DFT results

compound & space group & system & functional & remark & V/N [Å³ per atom] & measured \\
\hline
TiO2 & P3121 & - & PET-OMAD-S (machine-learned potential) & doubtful & 19.6 & TiO2 (P42/mnm): volume = 10.41 Å³/atom (diffraction) \\
PtCo$_3$Ge$_2$Si$_2$ & Pm, monoclinic & [001] axis strained uniaxially by +2% & PET-OMat-S (machine-learned potential) & - & 13.5 & - \\